| Crystal | Symmetry | Method | Result | lab value |
|---|---|---|---|---|
| Na2PdO3 | No. 12 | HSE | theoretical band gap 2.8 eV | - |
| HeNiF3 | No. 225 | r2SCAN+U | density 3.79 g/cm³ | - |
| K3BeF5 | No. 215 | HSE | volume 17 Å³ per atom | K3BeF5 (P4/ncc): volume 15.38 Å³/atom (diffraction) |
| La4Co2O9 | P2 | r2SCAN+U | volume 13 Å³ per atom | - |
| KAg2VS4 | No. 121 | GGA-PBE | formation energy -0.7 eV per atom | - |
| NaBeN | No. 64 | r2SCAN+rVV10 | volume 11 Å³ per atom | - |
| chlorine cyanide (CNCl) | No. 59 | PBE+D3 | volume 21 Å³ per atom | volume 21.63 Å³/atom (diffraction) |
| Ba3Mg3Sb4 | No. 220 | r2SCAN+rVV10 | density 5.07 g/cm³; energy above competing phases 228 meV/atom; cohesive energy 3.16 eV/atom | - |
| NiPtSi2S2 | P21 | r²SCAN | formation energy -0.6 eV per atom | - |
| silver hexaselenohypodiphosphate (Ag2PSe3) | No. 149 | r2SCAN+D4 | formation energy -0.1 eV per atom | - |
| rhombohedral calcium uranate | - | GGA-PBE | density 7.29 g/cm³; energy above competing phases -71 meV/atom; cohesive energy 6.66 eV/atom | density 7.45 g/cm³ |
| Rb2ZnSiS4 | I-42m | r2SCAN+rVV10 | formation energy -1.2 eV per atom | - |
| CsCoBr3 | No. 194 | r2SCAN+U+rVV10 | volume 30 Å³ per atom | - |
| cesium manganese tribromide (CsMnBr3) | No. 194 | r2SCAN+rVV10 | density 4.50 g/cm³; energy above competing phases -34 meV/atom; cohesive energy 3.36 eV/atom | density 4.33 g/cm³ (CsNiCl3 type, X-ray density) |
| chalcopyrite lithium gallium telluride | - | an optimally tuned hybrid (PBE-based) | tuned share of exact exchange at short range 35.2 %; spread of the Wannier function that it's tuned on 2.90 Å² | - |
| V2O3F | No. 7 | r2SCAN+U fit to orders | magnon bandwidth by the fit to orders 190 meV; spin-wave stiffness by the fit to orders 123 meV Å² | - |